Crystal & Symmetry & System & Functional & Remark & Result & measured \\
\hline
Ba2La2Bi3 & No. 166 & - & r2SCAN+rVV10 & the magnetic order is undecided & magnetic moment 0.13 μB/atom & - \\
AgTe3 (321) & No. 229 & - & r2SCAN+rVV10 & - & surface energy 0.43 J/m2 & - \\
La8Mo8O35 & No. 2 & - & r2SCAN+U & - & shear modulus 39 GPa; Young's modulus 101 GPa & - \\
ordered GeSe0.5S1.5 & No. 13 & - & r2SCAN+rVV10 & - & density 3.85 g/cm³; energy above competing phases 30 meV/atom; cohesive energy 3.67 eV/atom & - \\
K2C2O4·H2O (100) & No. 15 & - & r2SCAN & - & surface energy 0.25 J/m2 & - \\
Ba2Mg2RuO2 & No. 139 & - & r2SCAN+rVV10 & - & volume 19.1 Å³/atom & - \\
La4Cu2Ga2Si2BrF & No. 160 & - & r2SCAN+rVV10, with faces that a learned potential relaxed and DFT didn't & - & formation energy of a 5 nm particle, from slabs that a learned potential relaxed and DFT didn't -1.154 eV per atom & - \\
CsPt2Ge & P63/mmc & - & r2SCAN & - & shear modulus 12 GPa; Young's modulus 34 GPa & - \\
MAX-phase Ti2GeC & - & - & r2SCAN & - & volume 13.3 Å³/atom & - \\
EuLu6ZrMo12O48 & No. 1 & - & PBE0 & the magnetic order is undecided & largest atomic moment 6.70 μB; magnetisation 0.06 T & - \\
GdHf16V(CN2)9N18 & P3 & - & r2SCAN & - & density 7.81 g/cm³; energy above competing phases 12 meV/atom; cohesive energy 6.83 eV/atom & - \\
MgGeV2O8 (01-1) & No. 1 & - & r2SCAN & may be polar & surface energy 0.61 J/m2 & - \\
CsBiWO6 & No. 74 & - & r2SCAN+U & - & formation energy -1.80 eV/atom & - \\
SrLaMgTaO6 (112) & No. 4 & - & r2SCAN & - & surface energy 1.35 J/m2 & - \\
Ba3Al12S20 & No. 31 & - & r2SCAN & - & shear modulus 22 GPa; Young's modulus 56 GPa & - \\
CaPbAlNbO6 (02-21) & No. 146 & - & r2SCAN & - & surface energy 0.99 J/m2 & - \\
NaLa(O2)2 (22-1) & No. 7 & - & r2SCAN & - & surface energy 0.63 J/m2 & - \\
Ga24RhB7N32 & No. 1 & - & HSE06 & - & density 5.71 g/cm³ & - \\
Cu6Ga6Te5Se7 (210) & No. 1 & - & r2SCAN+rVV10 & - & surface energy 0.52 J/m2 & - \\
hexagonal germanium dioxide & - & - & LDA & - & volume 12.9 Å³/atom & volume 13.54 Å³/atom (298 K, diffraction) \\
Co2TaAsO6 & No. 148 & - & r2SCAN+U+rVV10 & the magnetic order is undecided & magnetic moment 0.00 μB/atom & - \\
Ce3Si3N & No. 63 & - & r2SCAN & - & theoretical band gap 0.00 eV & - \\
Cs7Zn12InSe16 & No. 1 & - & r2SCAN+rVV10 & - & shear modulus 16 GPa; Young's modulus 41 GPa & - \\
Zr3V2MnGe3 & No. 59 & - & r2SCAN & - & mean energy of a set of vacancies 2.47 eV & - \\
Ir3Pt5P3 & I41md & (001) surface & r2SCAN & - & surface energy 1.32 J/m2 & - \\
HeTi8O16 & Cm & - & r2SCAN & - & magnetic moment 0.00 μB/atom & - \\
MgGaSiN3 & P21 & - & a calculation of effective masses (r2SCAN on HSE06's structure, without spin-orbit coupling) & - & density-of-states mass of the electrons 0.31 mₑ; density-of-states mass of the holes 5.37 mₑ; mean hole mass 3.89 mₑ; electrons' least distance to the next band, among the states near their edge 1.35 eV; electron mass in the lightest direction 0.30 mₑ; electron mass in the heaviest direction 0.32 mₑ & - \\
NaNbTe2 & No. 187 & temperature: 300, doping: 20 & r2SCAN's bands with HSE06's correction to the gap (with spin-orbit coupling) & - & theoretical band gap with spin-orbit coupling, negative for an overlap 0.60 eV & - \\
Tl3In5(OH)16F8 & P-1 & - & HSE06+D3 & - & magnetic moment 0.00 μB/atom & - \\
Ga2SiO4 (010) & No. 33 & - & r2SCAN & - & surface energy 0.70 J/m2 & - \\
CeP2O7 & No. 19 & - & r2SCAN+U & - & density 3.16 g/cm³; energy above competing phases -11 meV/atom & - \\
Cu12Zn6Ge5TeSe24 & No. 5 & - & HSE06 & - & magnetic moment 0.00 μB/atom & - \\